First-principles data

ScAlO₃ (scandium orthoaluminate) (space group R32) by PBE → computed smallest valence-to-conduction band gap at the same k-point 4.502 eV
Ba₂SrTi₃O₉ (space group Amm2) by mBJ → computed energy band gap 2.96 eV
NiAl₅ (space group C2/m), +4.5% (001) biaxial strain by EAM (force field) → cell volume per atom 15.4 Å³ per atom
IrAg (space group P6̄m2), using the CoAg cell parameters by r²SCAN → density of states N(E) averaged over approximately EF ± 0.2 eV 1.141 states/eV per atom, average Fermi velocity 3.298 10⁵ m/s
InGa₄As₂Sb₃ (space group I4̄m2) by PBEsol → cell volume per atom 27.3 Å³ per atom
Mo₃ReS₈ (space group Pmm2), uniaxial strain ε = +1% along [001] by GFN1-xTB (tight binding) (remark: doubtful: it relaxed to a cell whose proportions differ from the given one's by over 8%) → cell volume per atom 17.8 Å³ per atom
SiC (space group Amm2), +3% biaxial strain in the (001) plane, other dimensions held by PBEsol → energy relative to the unstrained structure 26.12 meV per atom, average in-plane stress (tensile positive) 12.12 GPa
Cs₃Cl₂Br (space group Immm) by PBE → softest optical mode frequency at q = 0 (negative if unstable) 36.39 1/cm, average electronic part of the relative permittivity 2.413
CuAu-ordered Ga2AsP (space group P-4m2) by GW (G0W0 from PBE) → computed smallest valence-to-conduction band gap at the same k-point 1.929 eV; vs experimental value: GaP0.5As0.5 (alloy, F-43m): smallest direct gap 2.04 eV (polycrystal, 1e+17 carriers per cm³, 300 K, electroreflectance)
Pb₃ZrTi₂O₉ (space group Cmm2), uniaxial strain ε = +3.6% along [010] by MACE-MPA-0 (machine-learned potential) → cell volume per atom 14.2 Å³ per atom
SnZnO2 (space group P4mm), at 4 GPa by rev-vdW-DF2 → lattice parameter a 3.861 angstrom, lattice constant c 15.59 angstrom, density ρ 6.175 g/cc, mean nearest-neighbour distance 2.091 angstrom
AgIn2Sn2 (space group I4mm), -2.25% biaxial strain in the (001) plane by r²SCAN (remark: doubtful: this method may have relaxed the cell to another structure than the given one) → cell volume per atom 24.5 Å³ per atom
Ga₆P₂AsSb₃ (space group Pmm2) by PBE+D4 → ΔEf -0.19 eV per atom
PdAu4Cu3Sn4 (space group C2/m) by r²SCAN → shortest Cu nearest-neighbour distance 2.653 angstrom, maximum first-shell bond length around copper 2.922 angstrom
LiAg2 (space group Fd-3m) by MACE-MPA-0 (machine-learned potential) → bulk elastic modulus 46 GPa
LiAuTe (space group Fddd) by PBE → maximum first-shell bond length around tellurium 2.958 angstrom
LiTaO₃ (lithium metatantalate) (space group Amm2) by LDA → computed smallest valence-to-conduction band gap at the same k-point 3.480 eV; vs experimental value: LiTaO3 (R3c): smallest direct gap 4.9 eV (298 K)
ZrCr₃N₄ (space group Cmmm), at a pressure of 9 GPa by PBE → degree of spin polarisation around EF 40.16 %, maximum atom-resolved spin moment 2.594 μB
CdSnS₃ (space group R3m), +3% axial strain along [11̄00] at fixed cross-section by PBE+D3 → computed energy band gap 0.00 eV
V₂Ru₃FeGa₂ (space group Pn3̄m) by PBE → maximum atom-resolved spin moment 0.000 μB
SiO2 (space group Fd-3m), at 1.5 GPa by HSE06 → computed smallest valence-to-conduction band gap at the same k-point 7.150 eV; vs experimental value: SiO2 (P42/mnm) at ambient pressure: optical gap 8.75 eV (single crystal, 290 K, optical absorption threshold)
LiBS₂ (lithium metathioborate) (space group R3m), at a pressure of 4 GPa by PBE → electron effective mass m* 0.46 m₀
GaSe (space group F-43m) by RPBE+D3 → ΔEf -0.25 eV per atom; vs experimental value: GaSe (phase not stated): formation enthalpy -38 kcal/mol (298 K)
GaFeO₃ (space group R32), +1.2% (112̄0) biaxial strain by CHGNet 0.3.0 (machine-learned potential) (remark: not the ground state) → cell volume per atom 10.5 Å³ per atom
BiSbSeTe₂ (space group Cm), uniaxial strain ε = -1.6% along [100] by PET-MAD-S 1.6+D3(BJ) (machine-learned potential) → cell volume per atom 31.7 Å³ per atom
rhombohedral bismuth iron oxide by rSCAN → maximum atom-resolved spin moment 3.935 μB; vs experimental value: ordered moment 4.11 μB (rhombohedrally distorted perovskite, single crystal, for Fe)
MnFePtNi (space group P4mm), -1.6% biaxial strain in the (110) plane by PBEsol → density of states N(E) averaged over approximately EF ± 0.2 eV 0.804 states/eV per atom, average Fermi velocity 3.313 10⁵ m/s, degree of spin polarisation around EF -36.43 %, maximum atom-resolved spin moment 3.385 μB, energy relative to the unstrained structure 5.882 meV per atom, average in-plane stress (tensile positive) -4.677 GPa
HgCd₃S₄ (space group Pm), at a pressure of 4.5 GPa by PET-MAD-S 1.6 (machine-learned potential) → cell volume per atom 23.9 Å³ per atom
antiperovskite Fe₃NiN by PBEsol (remark: doubtful) → N(EF) 1.067 states/eV per atom
cubic antiperovskite La₃AlN by MACE-MPA-0 (machine-learned potential) → cell volume per atom 25.9 Å³ per atom
ScTiInC (space group P6̄m2), sheared by +1.8% between the [0001] and [112̄0] axes by PET-OMat-S (machine-learned potential) → energy relative to the unstrained structure 0.885 meV per atom, shear component of the stress tensor 0.940 GPa
Zr₆NiTe₂ (space group P6̄2m), +1.2% (0001) biaxial strain by LDA → density of states N(E) averaged over approximately EF ± 0.2 eV 0.634 states/eV per atom